Calculated properties

At the DFT-PBE level, CoCuIn (space group P3m1) (biaxial ε_∥ = -0.5%, (0001) plane) shows an electronic DOS in a window of about ±0.2 eV centered on the Fermi energy of 0.735 states/eV per atom.
At the RPBE level, RuRhAl (space group P3m1) shows an electronic DOS in a window of about ±0.2 eV centered on the Fermi energy of 0.688 states/eV per atom and an average electron speed at the Fermi level of 3.828 10⁵ m/s.
At the DFT (LDA) level, Sc4C2Ge (space group R3m) shows an electronic DOS in a window of about ±0.2 eV centered on the Fermi energy of 0.500 states/eV per atom.
In experiments on Mn2AlB2 (Cmmm), the ordered moment is 0.71 μB (for Mn, 1.6 K, neutron powder diffraction). At the DFT-PBEsol level, manganese aluminum boride MAB phase shows an electronic DOS in a window of about ±0.2 eV centered on the Fermi energy of 0.545 states/eV per atom, a DOS spin polarization near E_F of 19.16 % and a maximum site-projected spin moment of 0.356 μB.
According to DFT-PBEsol, silicon (space group Pm-3m) has an electronic DOS in a window of about ±0.2 eV centered on the Fermi energy of 0.424 states/eV per atom and an average electron speed at the Fermi level of 13.19 10⁵ m/s.
According to DFT-r2SCAN, ThPd2Si2 (space group I4/mmm) (+0.8% biaxial strain in the (001) plane) has an electronic DOS in a window of about ±0.2 eV centered on the Fermi energy of 0.416 states/eV per atom, a strain energy of 1.352 meV/atom and an average in-plane normal stress (+ tensile, − compressive) of 1.383 GPa.
According to PW91, ordered W0.5Mo0.5GeSi (space group P4mm) has an electronic DOS in a window of about ±0.2 eV centered on the Fermi energy of 0.159 states/eV per atom.
According to DFT-PBEsol, AsTaSe4 (space group Cmmm) has an electronic DOS in a window of about ±0.2 eV centered on the Fermi energy of 0.264 states/eV per atom.
According to DFT-PBEsol, Si4C3Ge (space group Amm2) (+2.4% uniaxial strain along [010]) has an electronic DOS in a window of about ±0.2 eV centered on the Fermi energy of 0.109 states/eV per atom, a strain energy of 4.373 meV/atom and a uniaxial stress σ (positive in tension) of 5.041 GPa.
According to DFT-PBEsol, Hf2WC3 (space group I4/mmm) has an electronic DOS in a window of about ±0.2 eV centered on the Fermi energy of 0.345 states/eV per atom, a Voigt–Reuss–Hill shear modulus of 200.1 GPa, a Hill-averaged Young's modulus of 488.5 GPa, a second-order elastic constant C11 of 517.4 GPa, a second-order elastic constant C12 of 231.5 GPa and a second-order elastic constant C13 of 117.2 GPa.
At the rev-vdW-DF2 level, Ga2NP (space group P-3m1) (P = 4.5 GPa) shows an electronic DOS in a window of about ±0.2 eV centered on the Fermi energy of 0.259 states/eV per atom.
At the DFT (LDA) level, TiTa2NbN4 (space group R3m) (P = 4 GPa) shows an electronic DOS in a window of about ±0.2 eV centered on the Fermi energy of 0.429 states/eV per atom.
At the WC level, CoAg (space group Pm-3m) shows an electronic DOS in a window of about ±0.2 eV centered on the Fermi energy of 1.265 states/eV per atom, an average electron speed at the Fermi level of 3.048 10⁵ m/s, a DOS spin polarization near E_F of -73.42 % and a maximum site-projected spin moment of 1.765 μB.
In the lab, unstrained Pt3Fe (Cu3Au type, Pm-3m) shows an ordered moment of 3.3 μB (for Fe, atomically ordered, neutron diffraction). At the DFT-PBE level, Pt3Fe (space group Pm-3m) (lattice parameters set to Ni3Fe values) shows an electronic DOS in a window of about ±0.2 eV centered on the Fermi energy of 1.076 states/eV per atom, an average electron speed at the Fermi level of 3.803 10⁵ m/s, a DOS spin polarization near E_F of -33.48 % and a maximum site-projected spin moment of 2.440 μB.
At the DFT-PBEsol level, Ba2ZrSnSe6 (space group P4/mmm) shows an electronic DOS in a window of about ±0.2 eV centered on the Fermi energy of 0.400 states/eV per atom.
At the RPBE level, ordered Ta0.5Nb0.5N (space group C2/m) shows an electronic DOS in a window of about ±0.2 eV centered on the Fermi energy of 0.318 states/eV per atom.